DFT results

| Crystal | Space group | System | observed | Functional | Remark | Result |
|---|---|---|---|---|---|---|
| rock-salt vanadium(III) nitride | - | lattice parameters set to TiN values | VN (Fm-3m): C12 = 135 GPa (film, line-focus acoustic microscopy); VN (cubic, Fm-3m): C11 = 530 GPa (epitaxial single-crystal film on MgO(001), 1.2 um thick, SAW velocity directional variation); unstrained VN (Fm-3m): shear modulus = 159 GPa (isotropic average); unstrained VN (cubic, Fm-3m): Young's modulus = 380 GPa (298 K) | DFT (PBEsol) | doubtful: the cell's symmetry or starting geometry may have kept it from a lower structure | density of states within about 0.2 eV of the Fermi level 0.939 states/eV per atom; mean Fermi velocity 4.062 10⁵ m/s; shear modulus (Hill average) 133.1 GPa; Young's modulus (Hill average) 333.2 GPa; elastic constant C11 420.4 GPa; elastic constant C12 125.6 GPa |
| BaSrAs | I4/mmm | - | - | SCAN | - | density of states within about 0.2 eV of the Fermi level 0.341 states/eV per atom |
| LaFe2Si2 | I4/mmm | - | - | revPBE | - | density of states within about 0.2 eV of the Fermi level 0.698 states/eV per atom |
| PtSi4TiZr2 | Pm, #6 | +2% biaxial strain parallel to (001) | - | DFT (PBE) | - | density of states within about 0.2 eV of the Fermi level 0.514 states/eV per atom; energy relative to the unstrained cell 2.582 meV/atom; mean in-plane stress, positive in tension 1.269 GPa |